First-principles data

## ordered Hf$_{0.75}$Zr$_{0.25}$O$_2$ [P1]
the study of doping limits (r²SCAN, against HSE06's band edges) results
n-type doping limit below the conduction-band bottom: 0.26 eV
p-type doping limit above the valence-band top: 0.97 eV

## Ti$_3$La$_4$O$_{12}$ [R$\bar{3}$]
HSE06 results
calculated least direct gap: 4.57 eV
calculated band gap with spin-orbit coupling: 4.55 eV
experiment: optical gap 3.9 eV (at an unstated temperature, from a diffuse-reflectance Tauc plot, on a powder)

## Hf20TlC16Sb8 [P-3m1]
r²SCAN+rVV10 results
density: 10.44 g/cm³
cohesive energy: 7.18 eV/atom
states at Fermi level: 0.153 per eV per atom

## Th2Ni11Zn6 [R-3m], (12-32) surface, no spin
r²SCAN results
surface energy: 1.72 J/m²

## Cd2SCl2 [P-3m1]
HSE06+D3 results
calculated least direct gap: 3.18 eV
calculated band gap with spin-orbit coupling: 3.01 eV
density: 4.88 g/cm³
energy above competing phases: 26 meV/atom

## Sc2TlB3 [P-3m1]
r²SCAN results
net magnetic moment: 0.00 μB per atom

## HfNTe [C2/m]
r²SCAN results
volume: 20.9 Å³ per atom

## GaScO$_3$ [R$\bar{3}$]
PBEsol results
bulk modulus: 201 GPa

## RhSi [P63/mmc]
HSE06 results
calculated band gap: 0.00 eV

## ordered CuIn$_{0.5}$Al$_{0.5}$Te$_2$ [I$\bar{4}$2m], (001) surface plane
r²SCAN+rVV10 results
remark: may be polar
surface energy: 1.04 J/m²

## Zr$_9$Bi$_6$Te$_{16}$ [P$\bar{1}$]
r²SCAN+rVV10 results
density: 6.83 g/cm³
energy above competing phases: 30 meV/atom
cohesive energy: 4.35 eV/atom
states at Fermi level: 0.30 per eV per atom

## Hf$_5$Y$_3$N$_9$ [Cm], (100) surface plane
r²SCAN results
surface energy: 1.39 J/m²

## Ga$_{11}$In$_{12}$Ge$_2$P$_{23}$ [P3m1]
r²SCANh results
volume: 23.0 Å³ per atom

## Ba$_7$PbO$_{16}$ [I4/mmm]
HSE06 results
volume: 16.4 Å³ per atom

## IrMnHf$_2$ [Fm$\bar{3}$m], compare: mixture
RPBE against the same mixture relaxed again results
energy in RPBE above the mixture of its competing phases: -3 meV per atom

## SrAs$_2$Te [Cmcm]
r²SCAN+rVV10 results
volume: 30.1 Å³ per atom

## GdCd7Zn8AsTe7Se8 [Cm]
r²SCAN+rVV10 results
density: 5.66 g/cm³
energy above competing phases: 68 meV/atom
cohesive energy: 2.85 eV/atom

## Cu$_2$BaGeS$_4$ [P3$_1$21]
HSE06 results
calculated band gap: 2.37 eV
experiment: band gap 2.47 eV (powder)

## MgDyCsSe$_3$ [Cmcm], (010) surface plane
r²SCAN+rVV10 results
remark: 4f levels left out
ionization potential: 3.58 eV

## Pt$_2$SrAs$_2$ [I4/mmm]
r²SCAN results
calculated band gap: 0.00 eV
experiment: Pt2SrAs2 (incommensurate orthorhombic variant of CaBe2Ge2 type): band gap 0 eV (a metal, no gap)

## (NH4)6K3Mg7Ru2F27 [P-3]
HSE06 results
calculated least direct gap: 4.20 eV
calculated band gap with spin-orbit coupling: 4.06 eV
density: 3.02 g/cm³
energy above competing phases: 56 meV/atom

## MnW4(NO)(N3)23 [P1], (001) surface
r²SCAN+rVV10 results
surface energy: 0.12 J/m²

## Pd$_2$La$_2$Ca [R$\bar{3}$]
r²SCAN results
density: 6.41 g/cm³
energy above competing phases: 6 meV/atom
cohesive energy: 4.30 eV/atom
states at Fermi level: 0.81 per eV per atom

## Au2In3 [P63/mmc]
r²SCAN results
volume: 23.2 Å³ per atom

## NdCuBi$_2$ [P4/nmm]
r²SCAN+rVV10 results
formation energy: -0.58 eV per atom

## WCs$_2$S$_4$ [Pnma]
HSE06+D3 results
formation energy: -1.10 eV per atom

## CsK4SbTe [P4/mmm]
HSE06+D3 results
calculated band gap: 1.35 eV

## GaCo$_4$Fe [C2/m]
r²SCAN results
net magnetic moment: 1.64 μB per atom

## LiSrGaN2 [C2/m]
r²SCAN+U ΔSCF, scaled to measurement results
estimated energy of Ce³⁺'s lowest 4f-5d absorption: 2.31 eV

## MoNiP [P-62m], (10-10) surface, no spin
r²SCAN results
work function: 4.20 eV

## TaAlBa$_2$O$_6$ [P$\bar{3}$m1]
r²SCAN results
density: 7.32 g/cm³
energy above competing phases: 5 meV/atom
cohesive energy: 6.54 eV/atom

## rhombohedral DyOF
r²SCAN results
shear modulus: 73 GPa
Young's modulus: 189 GPa